{"formula": "HfVN2", "sg": "P4/mmm", "case": "spins alternating (100) planes", "xc": "PBEsol", "cell parameter a [Å]": 3.063, "c lattice constant [Å]": 4.360, "mass per unit volume [g cm⁻³]": 10.45, "average nearest-neighbour interatomic distance [Å]": 2.166}
{"formula": "PdAuSn8", "sg": "C222, #21", "case": "+0.8% equibiaxial strain in (010)", "xc": "PBEsol", "cell parameter a [Å]": 6.507, "cell parameter along the b axis [Å]": 11.40, "c lattice constant [Å]": 6.539, "mass per unit volume [g cm⁻³]": 8.578, "average nearest-neighbour interatomic distance [Å]": 2.798, "smallest first-neighbour distance of tin [Å]": 2.784}
{"formula": "GaBNP", "sg": "P3m1, #156", "xc": "PBEsol", "cell parameter a [Å]": 3.179, "c lattice constant [Å]": 5.350, "mass per unit volume [g cm⁻³]": 4.452, "average nearest-neighbour interatomic distance [Å]": 1.773}
{"formula": "3R-CuScO2", "case": "under an applied pressure of 6 GPa", "xc": "PBE", "cell parameter a [Å]": 3.165, "c lattice constant [Å]": 17.60, "mass per unit volume [g cm⁻³]": 4.585, "average nearest-neighbour interatomic distance [Å]": 1.990, "experiment": "CuScO2 (3-layer polytype, R-3m) at ambient pressure: a = 3.22, c = 17.1 Å (powder)"}
{"formula": "W4S5Se3", "sg": "Cm", "case": "-0.5% uniaxial strain along [001]", "xc": "PBE+D3(BJ)", "cell parameter a [Å]": 25.42, "cell parameter along the b axis [Å]": 3.203, "c lattice constant [Å]": 5.511, "mass per unit volume [g cm⁻³]": 8.586, "average nearest-neighbour interatomic distance [Å]": 2.437, "smallest first-neighbour distance of tungsten [Å]": 2.395}
{"formula": "CrNiSe2", "sg": "P-3m1", "xc": "PBEsol", "cell parameter a [Å]": 3.596, "c lattice constant [Å]": 5.552, "mass per unit volume [g cm⁻³]": 7.174, "average nearest-neighbour interatomic distance [Å]": 2.488, "smallest first-neighbour distance of chromium [Å]": 2.518, "longest Cr–neighbour distance in the first coordination sphere [Å]": 2.776}
{"formula": "SbSeI", "sg": "Pnma, #62", "case": "uniaxial [100] strain of -0.5%", "xc": "PBE+D3(BJ)", "cell parameter a [Å]": 8.585, "cell parameter along the b axis [Å]": 4.112, "c lattice constant [Å]": 10.41, "mass per unit volume [g cm⁻³]": 5.921, "average nearest-neighbour interatomic distance [Å]": 2.819, "smallest first-neighbour distance of iodine [Å]": 3.154, "experiment": "SbSeI (Pnma): a = 8.708, b = 4.131, c = 10.422 Å (on the paper's own axes); unstrained SbSeI (Pnma): density 5.88 g/cm³ (298 K, X-ray)"}
{"formula": "MgCd2ZnO4", "sg": "Pm, #6", "case": "+2.4% equibiaxial strain in (001)", "xc": "PBEsol", "cell parameter a [Å]": 5.397, "cell parameter along the b axis [Å]": 3.487, "c lattice constant [Å]": 5.959, "mass per unit volume [g cm⁻³]": 5.605, "average nearest-neighbour interatomic distance [Å]": 2.026, "smallest first-neighbour distance of oxygen [Å]": 1.959}
{"formula": "ScIn3O6", "sg": "P-3m1", "xc": "PBE", "cell parameter a [Å]": 3.543, "c lattice constant [Å]": 12.55, "mass per unit volume [g cm⁻³]": 5.905, "average nearest-neighbour interatomic distance [Å]": 2.143, "smallest first-neighbour distance of oxygen [Å]": 2.046, "longest O–neighbour distance in the first coordination sphere [Å]": 2.277}
{"formula": "InNO4", "sg": "P3221, #154", "case": "uniaxial [11-20] strain of -2%", "xc": "PBE", "cell parameter a [Å]": 4.429, "c lattice constant [Å]": 11.09, "mass per unit volume [g cm⁻³]": 5.165, "average nearest-neighbour interatomic distance [Å]": 1.519, "smallest first-neighbour distance of nitrogen [Å]": 1.376, "longest N–neighbour distance in the first coordination sphere [Å]": 1.396}
{"formula": "HfSnS3Se", "sg": "Cm, #8", "case": "+2% equibiaxial strain in (001)", "xc": "PBE+D3(BJ)", "cell parameter a [Å]": 13.48, "cell parameter along the b axis [Å]": 3.738, "c lattice constant [Å]": 6.410, "mass per unit volume [g cm⁻³]": 5.505, "average nearest-neighbour interatomic distance [Å]": 2.578, "smallest first-neighbour distance of sulfur [Å]": 2.539}
{"formula": "A15 Ta3Au", "sg": "Pm-3n", "xc": "PBE", "cell parameter a [Å]": 5.239, "mass per unit volume [g cm⁻³]": 17.09, "average nearest-neighbour interatomic distance [Å]": 2.697, "experiment": "a = 5.222 Å (Cr3Si type)"}
{"formula": "MoAsI", "sg": "Pnma, #62", "case": "under an applied pressure of 2 GPa", "xc": "PBE+D3(BJ)", "cell parameter a [Å]": 6.270, "cell parameter along the b axis [Å]": 3.388, "c lattice constant [Å]": 12.16, "mass per unit volume [g cm⁻³]": 7.658, "average nearest-neighbour interatomic distance [Å]": 2.615, "smallest first-neighbour distance of molybdenum [Å]": 2.568}
{"formula": "Ti4MoCN4", "sg": "Imm2", "case": "+2.25% uniaxial strain along [010]", "xc": "PBE", "cell parameter a [Å]": 3.003, "cell parameter along the b axis [Å]": 4.366, "c lattice constant [Å]": 15.15, "mass per unit volume [g cm⁻³]": 5.944, "average nearest-neighbour interatomic distance [Å]": 2.121, "smallest first-neighbour distance of molybdenum [Å]": 2.158}
{"formula": "Ba3FeN3", "sg": "P63/m, #176", "case": "-3% equibiaxial strain in (0001)", "xc": "PBEsol", "cell parameter a [Å]": 7.723, "c lattice constant [Å]": 5.695, "mass per unit volume [g cm⁻³]": 5.757, "average nearest-neighbour interatomic distance [Å]": 2.163, "smallest first-neighbour distance of iron [Å]": 1.715, "longest Fe–neighbour distance in the first coordination sphere [Å]": 1.715}
{"formula": "B2NP", "sg": "Cmm2, #35", "case": "under an applied pressure of 4.5 GPa", "xc": "PBE+D3(BJ)", "cell parameter a [Å]": 2.807, "cell parameter along the b axis [Å]": 6.386, "c lattice constant [Å]": 4.998, "mass per unit volume [g cm⁻³]": 2.469, "average nearest-neighbour interatomic distance [Å]": 1.550, "smallest first-neighbour distance of phosphorus [Å]": 1.766}
{"formula": "W4SSe7", "sg": "P3m1, #156", "case": "+2.4% equibiaxial strain in (0001)", "xc": "PBE+D3(BJ)", "cell parameter a [Å]": 3.342, "c lattice constant [Å]": 25.19, "mass per unit volume [g cm⁻³]": 8.995, "average nearest-neighbour interatomic distance [Å]": 2.531, "smallest first-neighbour distance of selenium [Å]": 2.547, "longest Se–neighbour distance in the first coordination sphere [Å]": 2.556}
{"formula": "Zr3Mn3Bi2", "sg": "R32, #155", "case": "magnetic moments reversed on every other (0001) plane", "xc": "PBE", "cell parameter a [Å]": 7.863, "c lattice constant [Å]": 8.885, "mass per unit volume [g cm⁻³]": 8.970, "average nearest-neighbour interatomic distance [Å]": 2.786}
{"formula": "monoclinic NaOH", "sg": "P21/m", "case": "-1.5% uniaxial strain along [010]", "xc": "PBEsol", "cell parameter a [Å]": 3.429, "cell parameter along the b axis [Å]": 3.329, "c lattice constant [Å]": 5.702, "mass per unit volume [g cm⁻³]": 2.134, "average nearest-neighbour interatomic distance [Å]": 1.429, "smallest first-neighbour distance of sodium [Å]": 2.319, "experiment": "unstrained NaOH (Cmcm): density 2.03 g/cm³"}
{"formula": "PdNi2", "sg": "P-3m1, #164", "xc": "PBEsol", "cell parameter a [Å]": 2.600, "c lattice constant [Å]": 6.167, "mass per unit volume [g cm⁻³]": 10.29, "average nearest-neighbour interatomic distance [Å]": 2.478, "smallest first-neighbour distance of palladium [Å]": 2.600, "longest Pd–neighbour distance in the first coordination sphere [Å]": 2.611}
{"formula": "Co4GeSi", "sg": "P-6m2, #187", "xc": "PBE", "cell parameter a [Å]": 3.944, "c lattice constant [Å]": 4.956, "mass per unit volume [g cm⁻³]": 8.370, "average nearest-neighbour interatomic distance [Å]": 2.328}
{"formula": "monoclinic Ba2BiTaO6", "xc": "PBEsol", "cell parameter a [Å]": 10.43, "cell parameter along the b axis [Å]": 6.026, "c lattice constant [Å]": 6.103, "mass per unit volume [g cm⁻³]": 8.062, "average nearest-neighbour interatomic distance [Å]": 2.169, "cell angle beta (conventional cell) [°]": 125.2}
{"formula": "ScZnAlO4", "sg": "R3m, #160", "case": "+2% equibiaxial strain in (0001)", "xc": "PBEsol", "cell parameter a [Å]": 3.278, "c lattice constant [Å]": 24.79, "mass per unit volume [g cm⁻³]": 4.347, "average nearest-neighbour interatomic distance [Å]": 1.925, "smallest first-neighbour distance of oxygen [Å]": 1.850, "longest O–neighbour distance in the first coordination sphere [Å]": 2.144}
{"formula": "TaN", "sg": "P63/mmc, #194", "case": "-0.5% equibiaxial strain in (11-20)", "xc": "r2SCAN", "cell parameter a [Å]": 2.943, "c lattice constant [Å]": 5.616, "mass per unit volume [g cm⁻³]": 15.30, "average nearest-neighbour interatomic distance [Å]": 2.203, "smallest first-neighbour distance of nitrogen [Å]": 2.203, "longest N–neighbour distance in the first coordination sphere [Å]": 2.209, "experiment": "unstrained TaN (P63/mmc): a = 3.048, c = 4.918 Å (diffraction); unstrained TaN (hexagonal, P-62m): density 14.36 g/cm³ (theoretical density)"}
{"formula": "Eu3AlP3", "sg": "Cmce, #64", "xc": "PBE+U", "cell parameter a [Å]": 18.53, "cell parameter along the b axis [Å]": 6.404, "c lattice constant [Å]": 12.31}
{"formula": "Ga4TeSe2S", "sg": "P3m1", "case": "+1% uniaxial strain along [11-20]", "xc": "PBE+D3(BJ)", "cell parameter a [Å]": 3.819, "c lattice constant [Å]": 15.95, "mass per unit volume [g cm⁻³]": 4.885, "average nearest-neighbour interatomic distance [Å]": 2.472, "smallest first-neighbour distance of gallium [Å]": 2.417, "longest Ga–neighbour distance in the first coordination sphere [Å]": 2.615}
{"formula": "KLiSe2", "sg": "P63/mmc, #194", "xc": "PBEsol", "cell parameter a [Å]": 4.880, "c lattice constant [Å]": 9.914, "mass per unit volume [g cm⁻³]": 3.314, "average nearest-neighbour interatomic distance [Å]": 2.781}
{"formula": "ZrS2", "sg": "P-3m1, #164", "xc": "PBE+D3(BJ)", "cell parameter a [Å]": 3.634, "c lattice constant [Å]": 5.717, "mass per unit volume [g cm⁻³]": 3.946, "average nearest-neighbour interatomic distance [Å]": 2.557, "smallest first-neighbour distance of sulfur [Å]": 2.557, "longest S–neighbour distance in the first coordination sphere [Å]": 2.557, "experiment": "a = 3.68, c = 5.85 Å (CdI2 type), density 3.82 g/cm³ (hexagonal, 298 K)"}
{"formula": "PbCdS2", "sg": "R-3m, #166", "xc": "PBEsol", "cell parameter a [Å]": 4.000, "c lattice constant [Å]": 19.54, "mass per unit volume [g cm⁻³]": 7.059, "average nearest-neighbour interatomic distance [Å]": 2.780}
{"formula": "GaInO3", "sg": "R-3c, #167", "xc": "PBE", "cell parameter a [Å]": 5.381, "c lattice constant [Å]": 13.40, "mass per unit volume [g cm⁻³]": 6.893, "average nearest-neighbour interatomic distance [Å]": 2.023}
{"formula": "Li4TaBiV2O12", "sg": "R3", "case": "+2.4% biaxial strain in the (0001) plane", "xc": "PBEsol", "cell parameter a [Å]": 5.207, "c lattice constant [Å]": 26.80, "mass per unit volume [g cm⁻³]": 5.633, "average nearest-neighbour interatomic distance [Å]": 1.881, "smallest first-neighbour distance of tantalum [Å]": 1.878, "longest Ta–neighbour distance in the first coordination sphere [Å]": 1.878}
{"formula": "TaW2N3", "sg": "P-6m2, #187", "xc": "PBE", "cell parameter a [Å]": 2.899, "c lattice constant [Å]": 8.668, "mass per unit volume [g cm⁻³]": 15.54, "average nearest-neighbour interatomic distance [Å]": 2.207, "smallest first-neighbour distance of tantalum [Å]": 2.226, "longest Ta–neighbour distance in the first coordination sphere [Å]": 2.226}